Computed values

Task: estimate the BEEF-vdW result for Th3P4-type La$_{3}$Te$_{4}$.
Answer: volume 33 Å³/atom
In experiments on it, the volume is 31.88 Å³/atom (diffraction).

Task: estimate the r2SCAN-L result for tetragonal AGS.
Answer: volume 22 Å³/atom
As measured, it has a volume of 21.30 Å³/atom (diffraction).